Simulation summary

Compound & Symmetry & Case & Functional & Remark & Result & experiment \\
\hline
AuTe2I & Pmma & - & PBE & - & formation energy per atom -0.15 eV/atom & - \\
NiPdGe2 & P2_1/m & (010) facet, 3.5 Å thick & PBE & - & specific surface energy 0.98 J m⁻² & - \\
wurtzite AlAs & P63mc & (10-10) surface, 3.5 Å film & PBE & - & EA 3.23 eV & AlAs (F-43m): electron affinity = 3.5 eV (approximate value) \\
double perovskite Ba2MgWO6 & Fm-3m & Ta substituting for W, 1 in 4 & PET-OMAD-S (machine-learned potential) & - & ΔE_sub -1.27 eV & - \\
Ga2IrLi & Fm-3m & (110) facet, 6.4 Å thick & PBEsol & - & workfunction 4.36 eV & - \\
Cd2Cl3Br & P3m1 & O substituting for Br, 1 in 4 & r2SCAN+D3(BJ) & doubtful: it includes the strain energy of another functional's geometry & ΔE_sub 1.85 eV & - \\
CdZn2Hg3S3Se3 & P31m & - & PBEsol & - & cell volume per atom 24.7 A^3/atom & - \\
LaZnKH6 & P3m1 & neutral La vacancy, 54-atom host supercell & PW91 & - & calculated largest eigenvalue gap in the neighborhood of the Fermi level 1.570 eV; calculated energy gap between occupied and unoccupied states 0.000 eV & - \\
BiCaS2F & P4/nmm & two-dimensional (2D) nanosheet, 1L & HSE06@PBE & - & calculated direct band gap 1.153 eV & - \\
Zr4Ti4N5 & P-4m2 & V substituting for Ti (site 1 of 2), 1 in 8 & PBEsol & - & N(E) within ~0.4 eV of E_F 0.593 states/eV per atom; spin polarization near the Fermi level 0.41 %; net spin magnetisation per cell 0.738 μ_B; maximum local spin moment 0.595 μ_B & - \\
L21 InNi2Mn & - & neutral antisite Ni on the Mn sublattice, 32-atom supercell, elemental reference states & r2SCAN & doubtful: it includes the strain energy of another functional's geometry & ΔE_f 0.96 eV & - \\
rock-salt lanthanum monoantimonide & - & - & PBE & doubtful & N(E) within ~0.2 eV of E_F 0.134 states/eV per atom & - \\
GaInSc2O6 & R3 & - & PBE & - & formation energy per atom -2.57 eV/atom & - \\
CdSr3F8 & Pm-3m & - & PBEsol & - & speed of sound (longitudinal, polycrystalline) 5.069 km/s; polycrystalline shear wave velocity 2.566 km/s; elastic Debye temperature θ_D 345.5 K & - \\
TaAs2 (tantalum diarsenide) & C2/m & - & PBEsol & - & lattice parameter a 9.345 angstrom; unit cell dimension b 3.374 angstrom; lattice constant c 7.755 angstrom; ∠(a, c) of the conventional cell 119.7 deg & a = 9.35, b = 3.388, c = 7.76 Å (on the paper's own axes) \\
TaGe2 (tantalum digermanide) & P3_212 & Ge-site As, 1/18 substitution & PBEsol & - & N(E) within ~0.4 eV of E_F 0.327 states/eV per atom & - \\
Zn4Sr3Sb4 & Immm & - & r2SCAN & - & N(E) within ~0.4 eV of E_F 0.327 states/eV per atom & - \\
MoTaS3Se & P3m1 & Ta-site Bi, 1/4 substitution & r2SCAN+D3(BJ) & - & lattice parameter a 3.352 angstrom; lattice constant c 12.41 angstrom; ⟨d⟩ from the doped site to its 6 NNs 2.674 angstrom; ΔV/V (per-atom volumes) 4.504 % & - \\
TaHf4C5 & I4/m & neutral C vacancy (next to 4 Hf and 2 Ta), 30-atom supercell, elemental reference states & r2SCAN & - & ΔE_f 1.45 eV & - \\
TiCo & Pm-3m & (110) surface, 4.1 Å film & EAM (force field) & - & specific surface energy 1.72 J m⁻² & - \\
CuAgAs2S2 & Pmn2_1 & (100) facet, 3.9 Å thick & LDA & - & ionization energy 5.19 eV & - \\
β-PdBi2 & - & two-dimensional (2D) nanosheet, 1L & vdW-DF-cx & - & workfunction 3.62 eV & - \\
SiGe2N4 & I-42d & neutral Si vacancy, 28-atom host supercell & r2SCAN & doubtful & maximum local spin moment 0.562 μ_B & - \\
Ta2NbCo3Ge2Si & Amm2 & - & PBEsol & doubtful: the average over energy may be far from the value at the Fermi level itself, and can even change the other way & N(E) within ~0.4 eV of E_F 0.794 states/eV per atom & - \\